First-principles data

Task: estimate the r2SCAN result for RbBaYWO6 (P4_2/mmc).
Answer: total magnetic moment per atom 0.00 μB per atom

Q: What does r2SCAN+rVV10 give for Si4BC4P (R3m) (temperature: 300, grain: 20)?
A: The maximum directional lattice thermal conductivity at room temperature from the Boltzmann transport equation with r2SCAN is 399.34 W/(m K), the κ_L (avg., isotopically pure, 300 K, r2SCAN-BTE) is 414.94 W/(m K), the fractional four-phonon contribution to the inverse lifetime of heat-carrying phonons at room temperature from Boltzmann transport theory at the r2SCAN level is 1.3 %, the mean free path above which phonons carry half of the heat at room temperature (Boltzmann transport, r²SCAN) is 486.8 nm, the BTE-calculated LTC along the a axis at room temperature using r2SCAN is 399.34 W/(m K) and the lattice thermal cond. κ_latt ∥ b (T = 300 K, r2SCAN, Boltzmann eq.) is 399.34 W/(m K).

Q: What does HSE06+D3 give for BiCdO2Br (Pnma)?
A: The computed E_g is 3.32 eV.
In the lab, BiCdO2Br (alloy, I4/mmm) shows a band gap of 2.76 eV (nanostructure, diffuse reflectance).

Task: estimate the r2SCAN with the coupling to phonons result for Rh2B (Pbcn) (spin-orbit: if heavy).
Answer: γ (r2SCAN, with SOC correction if any) 8.57 mJ/(mol K²)